First-principles data

We ran GGA-PBEsol on AcLi₂NaP₂ (space group P3̄m1, No. 164) (biaxially strained by -3% in the (0001) plane) (remark: doubtful) and found that its static dielectric constant is 25.
We ran DFT-LDA on SnSi₁₁ (space group P4̄m2, No. 115) and found that its calculated smallest direct gap is 0.246 eV.
When Zn₃S₂Te (space group I4̄m2, No. 119) (uniaxial [001] strain of -0.5%) is calculated with PET-OMat-S (machine-learned potential), the mean lattice thermal conductivity at 300 K is 8.839 W/(m K), the lattice thermal conductivity across the c axis at 300 K is 10.06 W/(m K) and the mean lattice thermal conductivity at 300 K with a single isotope of each element is 9.175 W/(m K).
When Cd₂ZnS₂Se (space group P1, No. 1) is calculated with PET-OMAD-S (machine-learned potential), the volume is 21 Å³/atom.
Experimentally, CdZn3O4 (alloy, P63mc) has a band gap of 2.46 eV (film, near-band-edge luminescence). We ran HSE on CdZn3O4 (space group P-4m2) (+1% uniaxial strain along [001], other dimensions held) and found that its calculated band gap is 1.8 eV.
We ran PET-MAD-S 1.6 (machine-learned potential) on WV₄Zr (space group F4̄3m, No. 216) and found that its volume is 15 Å³/atom.
We ran PET-OMat-S (machine-learned potential) on Pd₂Nb₃ (space group I4/mmm, No. 139) and found that its elastic constant C11 is 314.6 GPa, its elastic constant C12 is 97.77 GPa, its elastic constant C13 is 117.1 GPa, its elastic constant C33 is 292.4 GPa and its elastic constant C44 is 65.07 GPa.
When Pt₂NbSe₄Te₂ (space group C2/m, No. 12) is calculated with optPBE-vdW, the formation energy is -0.3 eV/atom.